1. SnRbCsClI5 in Imm2, no. 44: LAK (remark: doubtful: it includes the strain energy of another functional's geometry) formation enthalpy -1.3 eV atom⁻¹
2. gallium phosphide: DFT-PBE formation enthalpy -0.4 eV atom⁻¹ [observed: formation enthalpy = -103.2 kJ/mol, or -0.5348 eV/atom (298 K, tin solution calorimetry)]
3. 1T-MnLi2O2: revTPSS (remark: doubtful: it includes the strain energy of another functional's geometry) formation enthalpy -1.6 eV atom⁻¹
4. K2TaBiO6 in Amm2: revTPSS (remark: doubtful: it includes the strain energy of another functional's geometry) formation enthalpy -1.8 eV atom⁻¹
5. V2Cu2O6Te in C2/m, no. 12: PBE+U formation enthalpy -1.6 eV atom⁻¹
6. VHf3O8 in P-4m2, no. 115: DFT-PBE formation enthalpy -3.0 eV atom⁻¹
7. NbZrPb2O6 in P4mm, no. 99: DFT-PBEsol (remark: doubtful: it includes the strain energy of another functional's geometry) formation enthalpy -2.3 eV atom⁻¹
8. PtSnS4 in P2/m, no. 10: MACE-MPA-0+D3(BJ) (machine-learned potential) formation enthalpy -0.5 eV atom⁻¹
9. VSeTe in P-3m1: PBE+D3(BJ) formation enthalpy -0.5 eV atom⁻¹
10. TaNbSb2 in Imm2: DFT-PBEsol formation enthalpy 0.0 eV atom⁻¹
11. Pb2Li7 in Cmmm, no. 65: PET-OMAD-S (machine-learned potential) formation enthalpy -0.3 eV atom⁻¹
12. Ge5Si3 in P3m1, no. 156: DFT-PBE (remark: doubtful: it includes the strain energy of another functional's geometry) formation enthalpy 0.0 eV atom⁻¹
13. Cd6SSe3Te2 in C2/m, no. 12: DFT (LDA) formation enthalpy -0.4 eV atom⁻¹
14. In6Se5S in Cm, no. 8: PBE+D3(BJ) formation enthalpy -0.5 eV atom⁻¹
15. germanium telluride in F-43m, no. 216: rev-vdW-DF2 formation enthalpy 0.2 eV atom⁻¹ [observed: GeTe (R3m): formation enthalpy = -33.4 kJ/mol (298 K)]
16. MoVMn2O8 in C2/m, no. 12: PBE+U formation enthalpy -2.1 eV atom⁻¹
17. CoFe2Ni in I4/mmm, no. 139: DFT-r2SCAN (remark: doubtful: it includes the strain energy of another functional's geometry) formation enthalpy 0.0 eV atom⁻¹
18. CaSm in R-3m: DFT-PBE formation enthalpy 0.0 eV atom⁻¹
19. PbNi3S4 in Pmmm: DFT-PBEsol formation enthalpy -0.3 eV atom⁻¹
20. WZrHf2N4 in Cmmm, no. 65: PET-OMat-S (machine-learned potential) formation enthalpy -1.3 eV atom⁻¹
21. Bi4Sb in I4/mmm, no. 139: PET-OMAD-S (machine-learned potential) formation enthalpy 0.1 eV atom⁻¹
22. CdSnO2 in P4mm, no. 99: DFT-r2SCAN (remark: doubtful: it includes the strain energy of another functional's geometry) formation enthalpy -1.1 eV atom⁻¹
23. Hg2TeS in Fmmm, no. 69: DFT-PBEsol formation enthalpy 0.1 eV atom⁻¹
24. ZrHfGe2O8 in C222, no. 21: DFT-r2SCAN formation enthalpy -2.7 eV atom⁻¹